With AM05, we obtain for tetragonal pentaniobium trisilicide (Nb5Si3) (I4/mcm) a lattice constant a of 6.540 Å and a lattice constant c of 11.792 Å. Experiment gives Nb5Si3 (I4/mcm) a = 10.04, c = 5.081 Å (β, W5Si3 type).

Calculations on β-strontium carbodiimide with PBEsol yield an energy of formation of -0.88 eV per atom. When SrCN2 (phase not stated) is measured, the formation enthalpy is -72.5 kcal/mol (298 K).

Calculations on wakefieldite-(Nd) (neodymium orthovanadate) with HSE06+D3 (remark: the highest polar mode's) yield a TO phonon at Γ of 833 cm⁻¹.

Calculations on delta-caesium lead iodide (geometry optimized at the r²SCAN+rVV10 level) with HISS yield a calculated least direct gap of 3.47 eV.

With revPBE+D3, we obtain for A15 Nb3Pb (Pm-3n) an energy of formation of 0.08 eV per atom. Measurements on it find a formation enthalpy of -41.6 kJ/mol (high-temperature direct synthesis calorimetry).

With optB86b-vdW, we obtain for pyrite-type RuS2 (Pa-3) a lattice constant a of 5.632 Å. In experiments on it, a = 5.6 Å (pyrite, 298 K, X-ray diffraction).

Calculations on cubic Co2TiSi (cobalt titanium silicide) (Fm-3m) with AM05 yield a lattice constant a of 5.672 Å. In the lab, it shows a = 5.743 Å.

Calculations on tetragonal spinel lithium zinc niobate with r2SCAN (remark: of the electrons alone, at long wavelengths) yield a refractive index of 2.05 and a birefringence of 0.0447.